Calculated properties

compound  symmetry  case  experimental value  theory  calculated maximum bandgap in the neighbourhood of the Fermi energy [eV]  calculated gap between the highest occupied and lowest unoccupied levels [eV]
Mg<sub>2</sub>Al<sub>2</sub>S<sub>2</sub>Se<sub>3</sub>  -  neutral vacant Se site (VSe) (6-fold site) in a sheet, calculated in a cell of 36 atoms  -  HISS  1.648  0.422
Zr3GeO8  I-42m  -  -  HLE17  4.449  4.449
ilmenite-type MgGeO3  R-3  Pb substituting for Mg, 1 in 8  undoped MgGeO3 (Pbca): optical gap = 5.68 eV (polycrystal, 295 K, diffuse reflectance)  r²SCANh  3.536  3.536
Mg<sub>3</sub>Cd<sub>2</sub>HgTe<sub>6</sub>  Cm, no. 8  neutral Hg-on-Te antisite (HgTe) (site 5 of 6), calculated in a cell of 36 atoms  -  r²SCAN  1.271  1.271